Simulation summary

According to PBE, Nb2VSn (Ama2) has a formation energy per atom of -0.11 eV/atom.

According to PBEsol, Bi_Se (site 3 of 5) in a sheet of Sn₃SSe₅ (1 out of 15) has a cell length a of 3.779 Å, a b of 19.66 Å, an out-of-plane distance between the outermost atoms of 3.657 Å, a mean dopant-site bond length (CN = 3) of 2.968 Å and a per-atom area change ΔA/A_0 of 0.023 %.

According to PBEsol, S_Sb (next to 3 Al and 1 In) in rhombohedral ordered In₀.₅Al₀.₅Sb (R3m, #160) (1 out of 14) has a substitution energy of 0.01 eV.

At the PBEsol level, monoclinic Li₂H₄O₂BrCl (P2₁/m, #11) shows a Hill shear modulus of 16.11 GPa, a Young's modulus (Voigt–Reuss–Hill average) of 40.66 GPa, a highest Gamma-point phonon wavenumber of the calculated cell of 3326 cm^-1, a mixing enthalpy with respect to Cmcm LiH₂OCl and Cmcm LiH₂OBr of 3.552 meV/atom, a Poisson's ratio (Hill) of 0.262 and a longitudinal sound velocity v_l (polycrystalline) of 4.574 km s⁻¹.

At the vdW-DF-cx level, neutral V_Te (site 1 of 2) in trigonal Zn₆SSe₃Te₂ (P3m1, #156) (36-atom supercell, referenced to the pure elements) (remark: doubtful: it includes the strain energy of another functional's geometry) shows a ΔE_f of 3.31 eV.

According to r2SCAN, V substituting for Ta in TaNb2WRu2 (P4mm) (1 in 4) has a cell length a of 3.178 Å, a c-axis lattice parameter of 9.500 Å, a mean dopant-site bond length (CN = 8) of 2.730 Å and a per-atom volume change ΔV/V_0 of -1.128 %.

At the vdW-DF level, In substituting for Si (site 5 of 5) in Ge3Si5 (P1) (1 in 20) (remark: doubtful: it includes the strain energy of another functional's geometry) shows a substitution energy of 1.39 eV.

According to SevenNet-l3i5 (machine-learned potential), monoclinic RuCoSi₂ (P2₁, #4) has a bulk modulus K of 193 GPa.

At the r2SCAN level, the (010) surface of InGa2As3 (Imm2) (12.5 Å film) shows an ionization potential (IP) of 5.16 eV.

According to PBEsol, In5As2Sb3 (R3m) has a volume per atom of 32.1 Å³/atom.

At the LDA level, Te_Bi in anti-Ruddlesden–Popper Ca₄Bi₂O (Te doping level: 10%) shows a theoretical largest gap near E_F of 0.824 eV and a theoretical gap between the highest occupied and lowest unoccupied levels of 0.000 eV.

At the WC level, the (001) surface of rock-salt TiN (Fm-3m) (10.6 Å film) (remark: doubtful: it includes the strain energy of another functional's geometry) shows a surface energy of 1.56 J/m2.

At the LDA level, a sheet of pyrochroite H2MnO2 (P-3m1) (3 layers) (remark: not the ground state) shows an electron affinity (EA) of 1.89 eV.

According to LDA (VWN), a (101̄0) slab of trigonal SiAl₂ (P3̄m1, #164) (slab thickness = 7.4 Å) has a DOS within ~0.2 eV of E_F of 0.382 states/eV per atom.

According to HSE06@PBE, a 2D slab of monoclinic ordered GeS₀.₅Se₀.₅ (P2₁/m, #11) (N = 3 layers) has a theoretical min. direct gap of 1.592 eV. Experiment gives bulk GeS0.5Se0.5 (alloy, Pnma) a smallest direct gap of 1.38 eV (polarised absorption and photoreflectance).

At the PBE+rVV10L level, As_Bi in a sheet of LaBiO₂I₂ (1 out of 4) (remark: doubtful: it includes the strain energy of another functional's geometry) shows a substitution energy of 1.02 eV.

At the LDA level, a (111) thin film of LiZn (thickness ≈ 11 Å, Cu substituted for the outermost Li) shows a theoretical energy gap of 0.00 eV.

According to PBEsol, a (010) slab of orthorhombic Na₂MnCl₄ (Pbam, #55) (slab thickness = 5.9 Å) has a surface energy of 0.26 J/m2.

At the SevenNet-l3i5 (machine-learned potential) level, YTi3O6 (R3) shows a volume per atom of 11.6 Å³/atom.

At the rev-vdW-DF2 level, a neutral I interstitial in CdCl2-type NiI2 (R-3m) (24-atom cell) shows a largest displacement magnitude among host-lattice atoms of 0.387 Å.

At the PBEsol level, tetragonal YBi₂O₄Br (P4/mmm, #123) shows a cell length a of 3.863 Å and a c-axis lattice parameter of 9.098 Å. When it is measured, a = 3.868, c = 9.144 Å (diffraction).

According to PBE, C15 NaPt₂ (Fd3̄m, #227) (remark: doubtful) has a DOS within ~0.4 eV of E_F of 0.419 states/eV per atom.

According to HSE06@PBE, Se_Te in cubic Cs₂TeI₆ (Fm3̄m, #225) (1 out of 4) has a theoretical largest gap near E_F of 1.919 eV and a theoretical gap between the highest occupied and lowest unoccupied levels of 1.919 eV. Measurements on undoped Cs2TeI6 (Fm-3m) find an optical gap of 1.59 eV (approximate, UV-visible diffuse reflectance).

According to r2SCAN+SOC, In_Zn in trigonal CaZn₂Sb₂ (P3̄m1, #164) (1 out of 12) has a DOS within ~0.4 eV of E_F of 0.122 states/eV per atom.

According to SevenNet-l3i5 (machine-learned potential), Pb_Sb (5-fold site) in orthorhombic SrCu₂Sb₂ (Cmme, #67) (1 out of 12) has a substitution energy of 0.65 eV.

According to r2SCAN, substitutional vanadium on the Ta site in a sheet of TaWSe₄ (1 out of 6) has a DOS within ~0.4 eV of E_F of 0.340 states/eV per atom, a total spin magnetic moment of the cell of 0.028 Bohr magnetons and a largest atomic spin magnetic moment of 1.109 Bohr magnetons.

According to r2SCAN, Ti2NbTaAl8 (Cm) has a theoretical energy gap of 0.00 eV.

According to PET-OMat-S+D3(BJ) (machine-learned potential), rhombohedral Cu₃TaTe₃Se (R3m, #160) has a formation energy per atom of -0.23 eV/atom.

According to PBE, a (112̄0) slab of hexagonal ordered Ta₀.₅Nb₀.₅N (P6̄m2, #187) (slab thickness = 8.9 Å) (remark: doubtful: it includes the strain energy of another functional's geometry) has a surface energy of 2.56 J/m2.

At the PBE level, neutral V_Cu in orthorhombic CuTaO₃ (Cmcm, #63) (periodic cell with 30 atoms) shows an average nearest-neighbor outward relaxation at the defect site of 0.141 Å and a largest displacement magnitude among host-lattice atoms of 0.686 Å.

At the PBEsol+D3 level, a sheet of SnGe3S2Se6 (remark: doubtful) shows an electron affinity (EA) of 5.39 eV.

At the HSE06@PBE level, half-Heusler HfPtGe shows a theoretical min. direct gap of 2.018 eV.